{"compound": "rock-salt PbSe", "system": "Bi_Se center, 1/16 substitution", "method": "PBE", "substitution energy [eV]": 2.07}
{"compound": "PtCoFe", "space_group": "Imm2", "method": "MACE-MPA-0 (machine-learned potential)", "remark": "without LO-TO splitting", "ω_max(Γ) [1/cm]": 197}
{"compound": "Ti₃SrBa₂O₉", "space_group": "Amm2", "system": "N_O center (site 3 of 5), 5.56% N substitution", "method": "AM05", "total magnetic moment per cell [μB]": 1, "maximum atom-resolved spin moment [μB]": 0.522}
{"compound": "Mo₂W₂Te₅SSe₂", "space_group": "Cm", "system": "Sb_Te center (site 4 of 5), 1/10 substitution", "method": "r2SCAN", "remark": "doubtful: the moment doesn't fit the electron count, so bands are partly filled on this k-mesh", "total magnetic moment per cell [μB]": 0.874, "maximum atom-resolved spin moment [μB]": 0.114}
{"compound": "rock-salt HfN(001) slab", "space_group": "Fm3̄m", "system": "thickness t = 11.4 Å", "method": "LDA", "DOS within ~0.2 eV of EF [states/eV per atom]": 0.291}
{"compound": "IrLaSi₃", "space_group": "I4mm", "method": "r2SCAN", "a [Å]": 4.288, "c lattice constant [Å]": 9.869, "measured": "a = 4.278, c = 9.83 Å (diffraction)"}
{"compound": "ordered AlP₀.₄As₀.₆(112̄0) slab", "space_group": "R3m", "system": "thickness t = 7.9 Å", "method": "LAK", "computed band gap [eV]": 1.85}
{"compound": "TaMo3S5Te3", "space_group": "Pm", "system": "neutral Ta-on-Te antisite (site 1 of 3), 24-atom cell, from the pure elements", "method": "LDA", "remark": "doubtful: it includes the strain energy of another functional's geometry", "E_form [eV]": 2.37}
{"compound": "t-HfO₂(100) slab", "system": "thickness t = 7.1 Å", "method": "revPBE", "surface formation energy [J m⁻²]": 0.73}
{"compound": "Al₃Pt₂", "space_group": "P3̄m1", "system": "neutral Ptᵢ center, 30 atoms/cell", "method": "r2SCAN", "largest atomic shift in the host crystal [Å]": 0.145}
{"compound": "ScLuSi₂O₇", "space_group": "C2", "system": "neutral v_Si center, 33 atoms/cell", "method": "AM05", "computed largest energy gap near the Fermi level [eV]": 4.050, "computed energy gap between occupied and unoccupied states [eV]": 0.000}
{"compound": "ordered GaP₀.₂As₀.₈", "space_group": "Cm", "system": "neutral v_As center (site 1 of 4), 30 atoms/cell", "method": "r2SCAN+D3(BJ)", "remark": "doubtful", "total magnetic moment per cell [μB]": 1, "maximum atom-resolved spin moment [μB]": 0.105}
{"compound": "Au2PbP2", "space_group": "Cmcm", "system": "(110) surface, 9.5 Å film", "method": "LDA", "DOS within ~0.2 eV of EF [states/eV per atom]": 0.316}
{"compound": "CuAgCo(110) slab", "space_group": "I4mm", "system": "thickness t = 5.5 Å", "method": "PW91", "net spin moment [μB/atom]": 0.58}
{"compound": "NbTa₂N₃", "space_group": "P6̄m2", "system": "O_N center (next to 3 Nb and 3 Ta), 1/12 substitution", "method": "MACE-MPA-0 (machine-learned potential)", "substitution energy [eV]": -0.36}
{"compound": "MnLiAsO₄(100) slab", "space_group": "I4̄", "system": "thickness t = 7.5 Å", "method": "PBE", "average nearest-neighbour interatomic distance [Å]": 1.784, "extent of the slab's atomic coordinates along the surface normal [Å]": 6.993, "separation of the closest pair of atoms [Å]": 1.677}
{"compound": "In₂Pd₄CaSr₃", "space_group": "P1", "method": "PBEsol", "volume per atom [Å^3/atom]": 24.3}
{"compound": "SnHfS₄", "space_group": "P3̄m1", "system": "As_S center (next to 3 Hf), 1/16 substitution", "method": "PBE0", "computed largest energy gap near the Fermi level [eV]": 0.869, "computed energy gap between occupied and unoccupied states [eV]": 0.000}
{"compound": "AlGa3P4", "space_group": "P-43m", "method": "PBEsol", "volume per atom [Å^3/atom]": 20.6}
{"compound": "Ti3Sn2Sb2", "space_group": "C2/m", "system": "(001) surface, 16.1 Å film", "method": "PBEsol", "surface formation energy [J m⁻²]": 1.04}
{"compound": "NiPtCoFe", "space_group": "Cm", "method": "PBEsol", "density [g cm⁻³]": 12.82, "average nearest-neighbour interatomic distance [Å]": 2.506, "a [Å]": 5.127, "lattice constant b [Å]": 8.266, "c lattice constant [Å]": 5.142, "β (conventional cell) [°]": 118.8}
{"compound": "ordered PbS₀.₅Se₀.₅(112̄0) slab", "space_group": "R3̄m", "system": "thickness t = 4.2 Å", "method": "PBEsol", "VBM depth below vacuum [eV]": 4.82}
{"compound": "ordered WSe₁.₅S₀.₅", "space_group": "Cm", "system": "two-dimensional structure, 2 monolayers", "method": "r2SCAN", "remark": "doubtful", "conduction band minimum below the vacuum level [eV]": 4.11}
{"compound": "ScKSTe", "space_group": "R3m", "method": "PBE", "a [Å]": 4.048, "c lattice constant [Å]": 23.40, "density [g cm⁻³]": 3.656, "average nearest-neighbour interatomic distance [Å]": 2.866, "separation of the closest pair of atoms [Å]": 2.667}